{"formula": "Cu2ZnI4", "sg": "I-42m", "xc": "GFN1-xTB (tight binding)", "C13 [GPa]": 14.67, "C33 [GPa]": 32.55, "C44 [GPa]": 15.21, "Poisson's ratio (Hill)": 0.251, "v_L (polycrystal) [km s⁻¹]": 2.646, "polycrystalline transverse sound velocity [km s⁻¹]": 1.525}
{"formula": "zirconium(IV) nitride", "sg": "R-3m", "case": "+1.6% biaxial strain in the (0001) plane", "xc": "HSE06", "theoretical direct gap E_g,dir [eV]": 1.962, "measured": "unstrained Zr3N4 (cubic Th3P4 type, I-43d): band gap = 1.6 eV (direct; spectroscopy combined with theory, soft X-ray spectroscopy)"}
{"formula": "In5GaP4Sb2", "sg": "C222", "case": "+1% uniaxial strain along [010]", "xc": "MACE-MPA-0 (machine-learned potential)", "remark": "without LO-TO splitting", "ω_max(Γ) [cm-1]": 305}
{"formula": "T′-lanthanum cuprate", "sg": "I4/mmm", "xc": "HSE06", "atomic volume [Å^3/atom]": 14.3, "measured": "La2CuO4 (Cmce): volume = 13.63 Å³/atom (diffraction)"}
{"formula": "Zr2PdSb3", "sg": "P-4m2", "case": "+1.5% biaxial strain in the (001) plane", "xc": "MS-B86bl", "density of states N(E) averaged over approximately E_F ± 0.2 eV [states/eV per atom]": 0.546, "E(ε) − E(0) [meV per atom]": 4.968, "average in-plane stress (tensile positive) [GPa]": 2.316}
{"formula": "Cs5H4F", "sg": "C2/m", "xc": "PET-MAD-S 1.6 (machine-learned potential)", "remark": "without LO-TO splitting", "ω_max(Γ) [cm-1]": 669}
{"formula": "Ca3SiO", "sg": "Imma", "case": "-1% biaxial strain in the (001) plane", "xc": "HSE06", "cell length a [angstrom]": 6.579, "length of lattice vector b [angstrom]": 9.306, "lattice parameter c [angstrom]": 6.700, "calculated density [g cm⁻³]": 2.661, "average nearest-neighbor distance [angstrom]": 2.495, "shortest center-to-vertex distance in the Ca coordination polyhedron [angstrom]": 2.340, "measured": "Ca3SiO (Imma): a = 6.67, b = 9.43, c = 6.67 Å (powder X-ray diffraction, on the paper's own axes)"}
{"formula": "Cd2MgSTe2", "sg": "I-4m2", "xc": "PBEsol", "bulk elastic modulus [GPa]": 45}
{"formula": "Cs2Ag2HfSe2S2", "sg": "C2", "xc": "rev-vdW-DF2", "average electron effective mass [m_e]": 0.33}
{"formula": "Li3AgSi2O6", "sg": "P2_1", "xc": "LDA", "theoretical band gap [eV]": 2.06}
{"formula": "RbAlBr3Cl3", "sg": "P1", "xc": "r2SCAN", "calculated density [g cm⁻³]": 2.651, "average nearest-neighbor distance [angstrom]": 2.365, "cell length a [angstrom]": 6.078, "length of lattice vector b [angstrom]": 6.901, "lattice parameter c [angstrom]": 7.028, "⟨d_NN⟩ for Br [angstrom]": 2.284}
{"formula": "Na3BiS4", "sg": "I-42m", "xc": "PBEsol+D3", "remark": "doubtful", "reciprocal of the direction-averaged inverse hole effective mass [m_e]": 1.997}